DFT results

Co2B (I4/mcm) by rVV10 → ΔHf -0.20 eV/atom
CsYCdSe3 (Cmcm) by HSE06+D3 → ΔHf -1.59 eV/atom
BaHo2ZnO5 (Pnma, No. 62) by BLYP → ΔHf -2.98 eV/atom
K2Mg(CO3)2 (potassium magnesium carbonate) (R-3m, No. 166) by BEEF-vdW → ΔHf -1.93 eV/atom
spinel cadmium chromium selenide (Fd-3m, No. 227) by r2SCAN meta-GGA → ΔHf -0.84 eV/atom
mullite-type BiMn2O5 by r2SCAN, corrected for spin-orbit coupling → ΔHf -1.81 eV/atom
orthorhombic lithium borohydride by BEEF-vdW, with its ensemble's spread → ΔHf -0.33 eV/atom; vs measured: formation enthalpy -190.8 kJ/mol (298 K)
GdPd3 (Pm-3m) by r2SCAN+D4 → ΔHf -0.85 eV/atom; vs measured: formation enthalpy -319 kJ/mol (powder, direct synthesis calorimetry)
ThRh3 (Pm-3m, No. 221) by vdW-DF3-opt2 → ΔHf -0.70 eV/atom; vs measured: formation enthalpy -241 kJ/mol (high-temperature direct synthesis calorimetry)
MoPt2-type VPt2 (Immm, No. 71) by PBE+D3 → ΔHf -0.56 eV/atom; vs measured: formation enthalpy -111.6 kJ/mol, or -0.3856 eV/atom (direct synthesis calorimetry at 1473 K)
SbSBr (antimony sulfobromide) (Pnma, No. 62) by rev-vdW-DF2 → ΔHf -0.48 eV/atom
YGa2 (P6/mmm, No. 191) by BEEF-vdW, with its ensemble's spread → ΔHf -0.62 eV/atom; vs measured: formation enthalpy -204.3 kJ/mol, or -0.7058 eV/atom (powder, high-temperature direct synthesis calorimetry)